DFT results

We ran HSE06 on In2La3 (Immm, No. 71) and found that its average volume per atom is 32 Å³ per atom. We ran PBEsol on Ga2Ni4TiY (P-6m2, No. 187) (remark: without LO-TO splitting) and found that its highest phonon wavenumber at q = 0 (without LO–TO splitting) is 264 cm^-1. We ran HSE06 on CsKCd2As2 (P-3m1) and found that its formation energy per atom is -0.5 eV atom⁻¹. We ran BLYP on PPtRu (F-43m, No. 216) and found that its frequency of the lowest Γ-point optical mode (negative values denote imaginary frequencies) is 181.6 cm^-1. When Sr2Bi2O7 (Imma) (-1.6% uniaxial strain along [001]) is calculated with r²SCAN+D3(BJ)+SOC, the calculated smallest valence-to-conduction band gap at the same k-point is 1.147 eV. We ran MACE-MPA-0 (machine-learned potential) on Al5Pt2Rh3 (P4/mmm, No. 123) (remark: doubtful: the cell is unstable against strain in DFT) and found that its incompressibility is 189 GPa. Experiment gives unstrained ZrGeO4 (I41/a) a volume of 10.41 Å³/atom (diffraction). When zirconium germanate (ZrGeO4) (Cmmm, No. 65) (-0.75% biaxial strain in the (010) plane) is calculated with PBEsol, the average volume per atom is 11 Å³ per atom. Experimentally, AlIn3P4 (alloy, P63mc) has a band gap of 2.05 eV (nanostructure, 300 K, cathodoluminescence). We ran PBE0 on AlIn3P4 (P-43m, No. 215) (-1% uniaxial strain along [111]) and found that its calculated smallest valence-to-conduction band gap at the same k-point is 2.688 eV. When B2NiW (Pm, No. 6) is calculated with HSE06, the average volume per atom is 9 Å³ per atom. When H6Hf2SnTe3 (Cm, No. 8) is calculated with PET-OMAD-S (machine-learned potential), the incompressibility is 67 GPa. When Pb5Se4Te (R-3m, No. 166) (-2% biaxial strain in the (0001) plane) is calculated with HSE06, the calculated smallest valence-to-conduction band gap at the same k-point is 0.764 eV, the strain energy E_s is 5.720 meV per atom and the mean in-plane normal stress in the tension-positive convention is -1.540 GPa. We ran PBEsol on Al2INaS3 (Cm, No. 8) (on the lattice of AgAl2S3I) and found that its frequency of the lowest Γ-point optical mode (negative values denote imaginary frequencies) is 11.48 cm^-1, its direction-averaged optical dielectric constant is 4.479 and its n_∞ (orientational average) is 2.116. When BeSTe2Zn2 (P63mc, No. 186) (+3% biaxial strain in the (11-20) plane) is calculated with HSE06, the average volume per atom is 25 Å³ per atom. In experiments on Mg0.5Zn0.5O (alloy), the band gap is 4.5 eV (film). We ran mTASK on MgO2Zn (P63mc, No. 186) and found that its calculated E_g is 3.4 eV. We ran PBEsol on RbAgH2Br4 (I222) and found that its average volume per atom is 27 Å³ per atom. When As2HfIr2Zr (P-4m2, No. 115) is calculated with PET-OMat-S (machine-learned potential) (remark: without LO-TO splitting), the highest phonon wavenumber at q = 0 (without LO–TO splitting) is 237 cm^-1. When ClCuK2 (Cmcm, No. 63) (on the lattice of K2CuBr) is calculated with HSE06, the calculated E_g is 0.0 eV. When YNbN2 (R-3m) is calculated with PET-OMAD-S (machine-learned potential), the single-crystal elastic constant C44 is 175.5 GPa, the Poisson's ratio (Hill) is 0.244, the longitudinal sound speed in the polycrystalline material is 7.579 km s⁻¹, the polycrystalline shear wave velocity is 4.412 km s⁻¹ and the Debye temperature (elastic) is 636.8 K. We ran optB88-vdW on Br4Cl2K2Ti (I4/mmm, No. 139) and found that its average volume per atom is 29 Å³ per atom. When Na2SbSe4Y (P2/m, No. 10) is calculated with DD-r²SCANH, the calculated smallest valence-to-conduction band gap at the same k-point is 2.225 eV. We ran BEEF-vdW on Au4PdSn (C2/m, No. 12) and found that its formation energy per atom is -0.1 eV atom⁻¹. We ran GAM on MgHg2ZnSe4 (R3m) and found that its frequency of the lowest Γ-point optical mode (negative values denote imaginary frequencies) is 21.46 cm^-1. When NaIrSe2 (P-3m1) is calculated with GAM, the incompressibility is 52 GPa. In the lab, GeTe (Fm-3m) shows a volume of 27.16 Å³/atom (diffraction). We ran PET-OMAD-S (machine-learned potential) on α-germanium monotelluride and found that its average volume per atom is 26 Å³ per atom. When Co3Ag2Ni3 (P3m1) is calculated with PBEsol, the average volume per atom is 12 Å³ per atom. When InMg2Zn (Cmmm, No. 65) is calculated with PBEsol, the frequency of the lowest Γ-point optical mode (negative values denote imaginary frequencies) is 41.92 cm^-1. When 1T-Li2NiO2 is calculated with WC, the magnetization M is 0.4 μB/atom. We ran LDA on Be2Mg2Se3Te (R3m) (+2% uniaxial strain along [1-100], other dimensions held) and found that its calculated E_g is 1.0 eV. When BiCu2LiS4 (I-42m, No. 121) (+0.75% biaxial strain in the (001) plane) is calculated with PBEsol (remark: without LO-TO splitting), the highest phonon wavenumber at q = 0 (without LO–TO splitting) is 410 cm^-1. When Au2GaSb (R-3m, No. 166) is calculated with HSE06, the density of states within about 0.2 eV of the Fermi energy is 0.357 states/eV per atom and the average band velocity magnitude at E_F is 13.10 10⁵ m/s. Measurements on unstrained MgV2O6 (C2/m) find a volume of 11.28 Å³/atom (diffraction). When magnesium metavanadate (MgV2O6) (C2/m, No. 12) (+1.6% biaxial strain in the (001) plane) is calculated with PBEsol (remark: doubtful: this method may have relaxed the cell to another structure than the given one), the average volume per atom is 13 Å³ per atom. We ran SevenNet-0 (machine-learned potential) on IrNi3Zr2 (R-3m, No. 166) and found that its average volume per atom is 15 Å³ per atom.